## WO3 (P-421m)
DFT-r2SCAN results
volume per atom: 14.3 Å³/atom
measured: WO3 (P21/c): volume = 13.22 Å³/atom (diffraction)

## Ag₃In(IO₃)₆ (No. 2)
DFT-r2SCAN results
volume per atom: 15.7 Å³/atom
measured: volume = 15.72 Å³/atom (296 K, diffraction)

## Hf₂MoSi₂ (No. 127)
DFT-r2SCAN results
volume per atom: 16.6 Å³/atom

## FePaSi₂O₈ (No. 119)
r²SCAN+U results
volume per atom: 11.3 Å³/atom

## PmTeCl (P4/nmm)
r²SCAN+rVV10 results
volume per atom: 26.6 Å³/atom

## LaPdGe (P-6m2)
DFT-r2SCAN results
volume per atom: 22.7 Å³/atom

## Zr3RhIr2 (Immm)
DFT-r2SCAN results
volume per atom: 18.3 Å³/atom

## La₇BiSb₂N₂ (No. 139)
r²SCAN+rVV10 results
volume per atom: 28.1 Å³/atom

## KH2SI (Pmma)
r²SCAN+rVV10 results
volume per atom: 29.4 Å³/atom

## Y₆IrTe₂ (No. 189)
r²SCAN+rVV10 results
volume per atom: 26.7 Å³/atom

## Li₂ZrTiRh₂Sn₂ (No. 115)
DFT-r2SCAN results
volume per atom: 16.1 Å³/atom

## Hf₂CoIrSb₂ (No. 6)
DFT-r2SCAN results
volume per atom: 19.6 Å³/atom